DFT results

epsilon-cobalt metal (space group P4_132, cubic), -4.5% isotropic strain within the (110) plane; PET-OMat-S (machine-learned potential); V/N 10.4 Å³ per atom [lab value: unstrained Co (Fm-3m): volume = 11.13 Å³/atom (diffraction)]
Nb5CuAl4 intermetallic (space group P4/mmm, tetragonal); SevenNet-l3i5 (machine-learned potential); formation energy -0.27 eV per atom
HfZrSi2O8 (space group P422, tetragonal); r2SCAN; V/N 9.6 Å³ per atom
C3H3BrN2S3 (space group P2_1/m, monoclinic), -1.5% isotropic strain within the (001) plane; r²SCAN+rVV10 (remark: doubtful); average electron effective mass 3.37 m₀
vacancy-ordered double perovskite cesium chlorostannate; r2SCAN (remark: doubtful); hole effective mass mh* harmonically averaged over directions 1.881 m₀
magnesium rhodium fluoride MgRhF6 (space group P-3, trigonal); r2SCAN; formation energy -2.36 eV per atom
Cu2SiSe2Te (space group Imm2, orthorhombic); PBEsol; V/N 22.0 Å³ per atom
beta-beryllium monoxide, +3% isotropic strain within the (100) plane; PBEsol; V/N 7.4 Å³ per atom [lab value: unstrained BeO (P42/mnm): volume = 6.97 Å³/atom (diffraction)]
magnesium cadmium zinc oxide MgCdZn2O4 (space group I-4m2, tetragonal); MACE-MPA-0 (machine-learned potential); GH 60.06 GPa; aggregate Young's modulus Y (VRH) 158.7 GPa; second-order elastic constant C11 202.3 GPa; second-order elastic constant C12 106.5 GPa; second-order elastic constant C13 122.7 GPa; second-order elastic constant C33 233.5 GPa
Hg4ZnSe4Te (space group Imm2, orthorhombic), -2% isotropic strain within the (001) plane; Stillinger-Weber (force field); V/N 27.6 Å³ per atom
BNH5Cl (space group Cmc21); r²SCAN+rVV10; calculated energy band gap 6.28 eV
Sc4CuZnGa2 intermetallic (space group R-3m, rhombohedral); vdW-DF3-opt1; mean density of states in a window of roughly ±0.2 eV centred on EF 0.798 states/eV per atom